DFT results

Pb4HgSTe4 in R3m, no. 160 by DFT-PBEsol (remark: without LO-TO splitting) → maximum zone-center phonon frequency (no LO-TO splitting) 186 cm⁻¹
SrIrZn2 in R3m, no. 160 by HSE12s (remark: without LO-TO splitting) → maximum zone-center phonon frequency (no LO-TO splitting) 223 cm⁻¹
RbMgH2F in P4/mmm, no. 123, +2.25% uniaxial strain along [110], other dimensions held by DFT-r2SCAN (remark: without LO-TO splitting) → maximum zone-center phonon frequency (no LO-TO splitting) 1049 cm⁻¹
PbLaO2F in P2_1/m, no. 11 by DFT-r2SCAN (remark: without LO-TO splitting) → maximum zone-center phonon frequency (no LO-TO splitting) 481 cm⁻¹
L12 NbRu3 in Pm-3m, -2.4% biaxial strain in the (111) plane by optB88-vdW (remark: without LO-TO splitting) → maximum zone-center phonon frequency (no LO-TO splitting) 231 cm⁻¹
Ni7Hg in Fm-3m, no. 225 by DFT-PBEsol (remark: without LO-TO splitting) → maximum zone-center phonon frequency (no LO-TO splitting) 309 cm⁻¹
Ti4Zn in I4/mmm by DFT-HSE06 (remark: doubtful: it relaxed to a cell whose proportions differ from the given one's by over 8%; without LO-TO splitting) → maximum zone-center phonon frequency (no LO-TO splitting) 274 cm⁻¹
LiRhS2 in P-3m1 by r2SCAN+D3(BJ) (remark: without LO-TO splitting) → maximum zone-center phonon frequency (no LO-TO splitting) 338 cm⁻¹
Sn4TiS4Se6 in P3m1, no. 156, +0.75% biaxial strain in the (0001) plane by SevenNet-l3i5+D3(BJ) (machine-learned potential) (remark: without LO-TO splitting) → maximum zone-center phonon frequency (no LO-TO splitting) 313 cm⁻¹
β-cobalt pyroarsenate in C2/m, no. 12, at 15 GPa by DFT-PBEsol (remark: without LO-TO splitting) → maximum zone-center phonon frequency (no LO-TO splitting) 1013 cm⁻¹
Au2AgCu2Sn in P-4m2, no. 115 by PET-OMat-S (machine-learned potential) (remark: without LO-TO splitting) → maximum zone-center phonon frequency (no LO-TO splitting) 167 cm⁻¹
orthorhombic yttrium indium oxide by DFT-PBEsol (remark: without LO-TO splitting) → maximum zone-center phonon frequency (no LO-TO splitting) 613 cm⁻¹; vs observed: YInO3 (P63cm): highest zone-centre phonon 611 cm⁻¹ (powder, 295 K, Raman)